1. Ti6Al2O in P-3m1, at 3 GPa: DFT (r2SCAN) relative volume change -2.032 %
2. As4Ta3W in Pm, #6: DFT (PBEsol) DOS near EF (about ±0.4 eV) 0.409 states/eV per atom, ΔE relative to the Cc configuration -1.793 meV atom⁻¹
3. NiTa3Nb2Ru6 in P4mm: DFT (r2SCAN) elastic modulus C33 302.6 GPa, elastic modulus C44 74.88 GPa, VRH Poisson's ratio 0.353, polycrystalline longitudinal elastic wave velocity vl 5.303 km s⁻¹, polycrystalline shear wave velocity 2.529 km s⁻¹, θD from elastic constants 341.5 K
4. LuZn4 in I4/mmm, #139: DFT (r2SCAN) density 8.767 g/cm³, ⟨dNN⟩ 2.498 Å, a-axis lattice constant 6.090 Å, c-axis length 4.458 Å, mean distance d_avg of the 12 nearest atoms from the Zn site 2.904 Å
5. HfTe5 in Cmcm: B1WC calculated E_gap 0.30 eV; vs expt.: band gap = 0.01 eV (single crystal, 4.2 K, magneto-infrared Landau level spectroscopy)
6. AgAuBa4O6 in Cmcm, #63, at 10 GPa: DFT (PBEsol) electron effective mass m* 0.87 m₀
7. MnNi5Cu2 in I4/mmm, at 12 GPa: DFT (PBEsol) net magnetic moment μ 0.54 μB/atom
8. Fe5Hg in Cmmm, #65: DFT (PBEsol) bulk modulus B 172 GPa
9. YTaN2O in Pmc21: MACE-MPA-0 (machine-learned potential) lowest optical-branch frequency at the BZ center (negative for an imaginary mode) 85.06 1/cm
10. Ge2HfO8Ti in Imm2, #44, +1.5% biaxial strain in the (001) plane: DFT (r2SCAN) mean atomic volume 10.6 Å³ per atom
11. La4PTe2S in P2/m: DFT (r2SCAN) bulk modulus B 66 GPa
12. AgAsGa3PSe2 in P2, #3, P2 order: DFT (PBEsol) (remark: doubtful: the gap is so narrow that the bands may be inverted) electron effective mass m* 0.04 m₀
13. C13H11Br2N2Sb in Cm, #8, +2% biaxial strain in the (001) plane, other dimensions held: DD-r2SCANH calculated E_gap 4.30 eV
14. CoGeTi in P63mc, #186: MACE-MPA-0 (machine-learned potential) bulk modulus B 161 GPa
15. C30H12O4 in P-1, #2: mBEEF (remark: doubtful) hole effective mass mh* harmonically averaged over directions 2.161 m₀
16. OSc2Y6 in Fm-3m, #225: DFT (r2SCAN) bulk modulus B 51 GPa
17. AsBiIr2S2 in P21, #4: TASK electron effective mass m* 0.69 m₀
18. GdH3 (gadolinium trihydride) in P63/mmc, #194, -1% biaxial strain in the (0001) plane: DFT (PBEsol) a-axis lattice constant 3.643 Å, c-axis length 6.594 Å, density 7.021 g/cm³, ⟨dNN⟩ 2.070 Å, shortest H–X distance (X in the first shell) 2.036 Å, d_max from H to its first coordination shell 2.452 Å; vs expt.: unstrained GdH3 (LaF3 type (tysonite), P63/mmc): a = 3.73, c = 6.71 Å; unstrained GdH3 (hexagonal): density = 6.57 g/cm³
19. chalcopyrite copper gallium telluride in I-42d, #122, +0.5% uniaxial strain along [110]: GW (G0W0 from PBE) calculated E_gap 0.95 eV; vs expt.: unstrained CuGaTe2 (chalcopyrite, I-42d): band gap = 1.23 eV
20. AgLaO2 in R-3m, #166: DFT (r2SCAN) calculated smallest direct gap 3.448 eV
21. AlCrHfRu in F-43m, #216: rSCAN (remark: doubtful: it includes the strain energy of another functional's geometry) formation energy per atom -0.59 eV per atom
22. Cu7Ag in P-6m2: TPSS DOS near EF (about ±0.2 eV) 0.342 states/eV per atom
23. CuInO6Sn2 in R3, #146, -2% uniaxial strain along [11-20]: MACE-MPA-0 (machine-learned potential) strain energy per atom 2.636 meV atom⁻¹, uniaxial stress (tension positive) -3.254 GPa
24. Hg3S2Se2Zn in P3m1, #156: Stillinger-Weber (force field) elastic modulus C44 21.72 GPa, VRH Poisson's ratio 0.336, polycrystalline longitudinal elastic wave velocity vl 3.635 km s⁻¹, polycrystalline shear wave velocity 1.806 km s⁻¹, θD from elastic constants 206.0 K